DFT results

With DFT (PBEsol), we obtain for VMoN2 (P3m1) (-0.5% biaxial strain in the (0001) plane) a volume of 9.1 Å^3/atom.
Calculations on CdMnTe2 (Pmmm) with revTPSS yield a maximum atom-resolved spin moment of 4.152 μB.
Calculations on InAlPSb (Pmm2) (on the lattice of InGaPSb) with DFT (PBEsol) yield a mean nearest-neighbor separation of 2.517 Å and an average Al-site bond length (4 nearest neighbors) of 2.531 Å.
Calculations on Nb4BPSe2 (P-3m1) with SevenNet-l3i5 (machine-learned potential) (remark: doubtful: it relaxed to a cell whose proportions differ from the given one's by over 8%) yield a frequency of the lowest Γ-point optical mode (negative values denote imaginary frequencies) of 51.93 cm^-1.
Calculations on a freestanding sheet of CrMoO6 (-0.5% biaxial strain in its plane) with DFT (PBEsol) (remark: doubtful) yield an electron affinity (EA) of 7.40 eV.
Calculations on In2B2SbAs2P (Pmm2) with DFT (PBE) yield a volume of 21.5 Å^3/atom.
With MACE-MPA-0 (machine-learned potential), we obtain for a freestanding sheet of HfZrSn4S12 (+4% uniaxial strain along a shortest lattice vector, other dimensions held) a strain-induced change in total energy of 13.07 meV per atom and a 2D uniaxial stress σ (positive in tension) of 2.483 N/m.
With DFT (PBEsol), we obtain for HfGeSi4N8 (Pm) (+1.2% biaxial strain in the (001) plane) (remark: doubtful) a hole eff. mass (directional harmonic avg.) of 1.393 m_0.
Calculations on a freestanding sheet of Sn2Ge2SeTe3 (+1.6% biaxial strain in its plane) with HSE03 yield a calculated electronic band gap of 0.61 eV.
Calculations on ordered Ga0.5Al0.5As (Ima2) with DFT (PBEsol) yield a ΔEf of -0.37 eV/atom.
With DFT (PBEsol), we obtain for GeV2Te4 (I-4m2) a magnetic moment per atom of 0.57 Bohr magnetons per atom.
With MACE-MPA-0 (machine-learned potential), we obtain for Pb3CdSn2S6 (Cmmm) (-1.5% biaxial strain in the (100) plane) a volume of 24.9 Å^3/atom.
With revPBE, we obtain for TaWC2 (R-3m) an electronic DOS in a window of about ±0.2 eV centered on the Fermi energy of 0.388 states/eV per atom and an average Fermi velocity of 7.297 10⁵ m/s.
With DFT-LDA, we obtain for MgCd2S3 (P63mc) an average electron effective mass of 0.15 m_0.
Calculations on PbZrO3 (Amm2) (-1.6% biaxial strain in the (001) plane) with LAK yield a hole eff. mass (directional harmonic avg.) of 0.634 m_0, a strain-induced change in total energy of 6.937 meV per atom and a half-trace of the in-plane stress tensor (compression negative) of -4.429 GPa.
Calculations on ZnSnO2 (P4mm) with PBE+D3(BJ) (remark: doubtful) yield a hole eff. mass (directional harmonic avg.) of 1.165 m_0.
With MEAM (force field), we obtain for MnCo3 (Cmmm) (remark: without LO-TO splitting) a highest phonon wavenumber at q = 0 (without LO–TO splitting) of 261 cm^-1.
Calculations on Cu2P2Se7 (C2/m) with MACE-MPA-0 (machine-learned potential) yield a frequency of the lowest Γ-point optical mode (negative values denote imaginary frequencies) of -120.6 cm^-1.
Calculations on Mn3Co6Ga2Sn (P-3m1) (-3.6% uniaxial strain along [0001]) with DFT (PBE) yield a magnetic moment per atom of 1.10 Bohr magnetons per atom.
Calculations on CoPd (Pm-3m) with DFT (PBE) (remark: doubtful) yield an average Fermi velocity of 2.396 10⁵ m/s.
With PET-OMAD-S (machine-learned potential), we obtain for Cu6GaSi (Pmm2) a volume of 11.8 Å^3/atom.
With r²SCAN+rVV10, we obtain for ordered Mg0.75Zn0.25O (Pm-3m) a B0 of 176 GPa.
Calculations on wurtzite ZnO (P63mc) with DFT (PBE) yield a hole eff. mass (directional harmonic avg.) of 0.406 m_0. Experimentally, it has a hole mass of 0.59 m_e (overall value).
Calculations on ordered Si0.5Sn0.5 (P3m1) with DFT-LDA yield a ΔEf of 0.17 eV/atom.
With DFT (PBEsol), we obtain for Ti3C2Ge (P63/mmc) a volume of 12.0 Å^3/atom.
With PBE+D3(BJ), we obtain for VPtTe4 (P2/m) (+2% biaxial strain in the (001) plane, other dimensions held) a mean nearest-neighbor separation of 2.707 Å, a shortest center-to-vertex distance in the V coordination polyhedron of 2.698 Å and a longest V bond length in the first coordination shell of 2.738 Å.
With MACE-MPA-0 (machine-learned potential), we obtain for NbRu2Al (P4/mmm) a volume of 14.9 Å^3/atom. In the lab, NbRu2Al (Fm-3m) shows a volume of 14.43 Å³/atom (diffraction).
With DFT (PBE), we obtain for LuScTa2O8 (P2) (-0.75% biaxial strain in the (001) plane) a calculated minimum direct band gap of 4.175 eV.
Calculations on LaYO3 (P3m1) (at 20 GPa) with CHGNet 0.3.0+D3(BJ) (machine-learned potential) yield a volume of 13.0 Å^3/atom.
Calculations on pyrophanite (MnTiO3) (R-3) (-1.5% biaxial strain in the (0001) plane) with DFT (PBEsol) (remark: doubtful) yield a strain-induced change in total energy of 5.313 meV per atom.
With SevenNet-l3i5 (machine-learned potential), we obtain for Pt3Ga2Sn2 (Cm) (remark: without LO-TO splitting) a highest phonon wavenumber at q = 0 (without LO–TO splitting) of 205 cm^-1.
Calculations on α-quartz SiO2 (P3121) (at 5 GPa) with DFT (PBEsol) yield a volume of 11.5 Å^3/atom. In the lab, SiO2 (P3221) at ambient pressure shows a volume of 12.55 Å³/atom (diffraction).